formula & space group & system & functional & remark & result & experiment \\
\hline
2H-TaSe$_{2}$ & P6$_{3}$/mmc, #194 & - & rVV10 & - & volume per atom 23.1 Å^3/atom & volume = 21.58 Å³/atom (diffraction) \\
MgSmPO & R-3m, #166 & - & MACE-MPA-0 (machine-learned potential) & - & frequency of the lowest Γ-point optical mode (negative values denote imaginary frequencies) 89.80 cm^-1 & - \\
C$_{10}$H$_{14}$N$_{4}$NiO$_{10}$ & P-1, #2 & at 2 GPa & HSEsol & doubtful & electron effective mass m* 6.02 m0 & - \\
GaNiPtRh & F-43m, #216 & - & PET-OMat-S (machine-learned potential) & - & Hill shear modulus 34.37 GPa; aggregate Young's modulus Y (VRH) 97.40 GPa; elastic stiffness coefficient c$_{11}$ 197.1 GPa; elastic stiffness coefficient c$_{12}$ 194.9 GPa; elastic stiffness coefficient c$_{44}$ 109.4 GPa; Poisson's ratio (Voigt–Reuss–Hill average) 0.417 & - \\
Sn2Cd2S3Se & Pmm2 & - & CAM-B3LYP & - & calculated minimum direct band gap 3.699 eV; median optical transition energy 7.734 eV & - \\
SnHgCu$_{2}$Te$_{4}$ & C2, #5 & - & SevenNet-l3i5 (machine-learned potential) & - & volume per atom 31.2 Å^3/atom & - \\
CoIr$_{5}$ & Amm2, #38 & ferromagnetic alignment & AM05 & - & DOS near E$_{F}$ (about ±0.4 eV) 1.276 states/eV per atom; spin polarization near E$_{F}$ 1.82 %; largest atomic spin magnetic moment 1.104 Bohr magnetons & - \\
AlInTeS$_{2}$ & Cm, #8 & - & HSE06+D3(BJ) & - & calculated E$_{g}$ 1.12 eV & - \\